formula  symmetry  functional  volume per atom [Å³/atom]  observed
ordered GaAs0.75P0.25  P-43m, #215  LDA  21.6  -
SnSiGe2O8  P-1, #2  LDA  9.3  -
rock-salt yttrium nitride  -  PET-OMat-S (machine-learned potential)  14.7  volume = 14.65 Å³/atom (diffraction)
ordered AlAs0.5Sb0.5  P3m1, #156  PBE+D3(BJ)  26.2  -